Sc2Pd2Ag (100) surface in No. 127, 11.0 Å thick film; HSE06; calculated band gap: 0.00 eV
zirconia (001) surface in No. 12, 13.0 Å thick film; r2SCAN; calculated band gap: 4.59 eV [observed: bulk ZrO2 (phase not stated): band gap 5.8 eV]
aluminum antimonide in No. 136; HSE12s; calculated band gap: 1.28 eV [observed: AlSb (phase not stated): band gap 1.6 eV (indirect, approximate absorption edge, optical absorption)]
Sr2NiPdSe4 in No. 12; GW (G0W0 from r2SCAN); calculated band gap: 0.47 eV
NaLi7 in Im-3m; AM05; calculated band gap: 0.00 eV
ordered In0.6Al0.2Ga0.2P in No. 20; PBEsol (remark: doubtful: it relaxed to a cell whose proportions differ from the given one's by over 8%); calculated band gap: 1.12 eV
Co2Cu2Ni in No. 12; HSE06 (remark: doubtful: it relaxed to a cell whose proportions differ from the given one's by over 8%); calculated band gap: 0.00 eV
TaRu3Ge2 in No. 123; HSE12; calculated band gap: 0.00 eV
Ti2Pd2In in No. 127; HSE06; calculated band gap: 0.00 eV
Sr3TaNbO8 in No. 160; evGW0@r2SCAN; calculated band gap: 6.06 eV
FeAuSb4 in P21/c; HSE12; calculated band gap: 0.00 eV
ordered In0.2Al0.8N (100) surface in No. 82, 10.6 Å thick film; HSE06; calculated band gap: 1.91 eV [observed: In0.2Al0.8N (alloy, P63mc): band gap 4.44 eV (film, in the basal plane, 300 K, spectroscopic ellipsometry)]